With PET-OMAD-S (machine-learned potential), we obtain for Al$_5$P$_3$As$_2$ [I$\bar{4}$m2] a formation energy per atom of -0.51 eV atom⁻¹.

Calculations on antiperovskite Fe$_3$ZnC with WC yield a formation energy per atom of -0.02 eV atom⁻¹.

Calculations on AuAlO$_2$ (gold aluminum oxide) [P3m1] with PBEsol yield a formation energy per atom of -1.36 eV atom⁻¹.

With PBE+D3(BJ), we obtain for VSnS4 [P-3m1] a formation energy per atom of -0.65 eV atom⁻¹.

With SevenNet-l3i5 (machine-learned potential), we obtain for Mg$_4$Zr$_2$SiGeN$_8$ [P1] a formation energy per atom of -0.99 eV atom⁻¹.

Calculations on Sr2InSbO6 [P4/mmm] with PBE+D3(BJ) yield a formation energy per atom of -2.09 eV atom⁻¹.

With r2SCAN, we obtain for Ag$_2$GaAlS$_4$ (silver gallium aluminum sulfide) [I$\bar{4}$] (remark: doubtful: it includes the strain energy of another functional's geometry) a formation energy per atom of -0.78 eV atom⁻¹.

Calculations on PbGeCSi [R3m] with SevenNet-l3i5 (machine-learned potential) yield a formation energy per atom of 0.29 eV atom⁻¹.

Calculations on CdGa$_2$Sb$_2$ (cadmium gallium antimonide) [Cmmm] with PBE+D3(BJ) yield a formation energy per atom of 0.13 eV atom⁻¹.

With PW91, we obtain for WMnO4 [Cmmm] (remark: doubtful: it includes the strain energy of another functional's geometry) a formation energy per atom of -1.91 eV atom⁻¹. In the lab, WMnO4 (monoclinic, P2/c) shows a formation enthalpy of -1305 kJ/mol (298 K).

Calculations on Ba$_3$HfO$_5$ (barium hafnium oxide) [I4/mcm] with RPBE (remark: doubtful: it includes the strain energy of another functional's geometry) yield a formation energy per atom of -2.66 eV atom⁻¹.

With PBE, we obtain for IrCu2Ni [P3m1] a formation energy per atom of 0.08 eV atom⁻¹.

With PBEsol, we obtain for SiO$_2$ [Imma] a formation energy per atom of -2.88 eV atom⁻¹. As measured, SiO2 (amorphous) has a formation enthalpy of -903.49 kJ/mol (298.15 K).

With LDA, we obtain for InB$_2$N$_3$ [Amm2] (remark: doubtful: it includes the strain energy of another functional's geometry) a formation energy per atom of -0.58 eV atom⁻¹.

Calculations on KLaHf2O6 [P4/mmm] with LDA yield a formation energy per atom of -3.70 eV atom⁻¹.

Calculations on InGaAlP$_3$ (indium gallium aluminum phosphide) [C222] with PBEsol yield a formation energy per atom of -0.38 eV atom⁻¹.

Calculations on ScMn$_2$AlC (scandium manganese aluminum carbide) [P4/mmm] (spins ferromagnetic) with MS2 (remark: doubtful: it includes the strain energy of another functional's geometry) yield a formation energy per atom of -0.14 eV atom⁻¹.

With PBEsol+D3(BJ), we obtain for CsLiH$_4$SO$_5$ [Cm] (remark: doubtful: it includes the strain energy of another functional's geometry) a formation energy per atom of -1.57 eV atom⁻¹.

With RPBE, we obtain for intermetallic W$_2$AgNi [Pmmm] (remark: doubtful: it includes the strain energy of another functional's geometry) a formation energy per atom of 0.51 eV atom⁻¹.

With WC, we obtain for cubic perovskite BaMoO$_3$ a formation energy per atom of -2.66 eV atom⁻¹. As measured, it has a formation enthalpy of -1228 kJ/mol (cubic perovskite, powder, 298.15 K, oxygen bomb calorimetry).

With PET-MAD-S 1.6 (machine-learned potential), we obtain for CdTe (cadmium telluride) [P6$_3$/mmc] a formation energy per atom of -0.45 eV atom⁻¹. Measurements on CdTe (F-43m) find a formation enthalpy of -102.6 kJ/mol (298 K).

With PBE, we obtain for Ca$_2$SnTiO$_6$ (calcium tin titanium oxide) [P4/mmm] a formation energy per atom of -2.58 eV atom⁻¹.

Calculations on NiGe [P63/mmc] with LDA yield a formation energy per atom of -0.36 eV atom⁻¹.

With PET-OMat-S (machine-learned potential), we obtain for Ge4S3Se [Cmmm] a formation energy per atom of -0.20 eV atom⁻¹.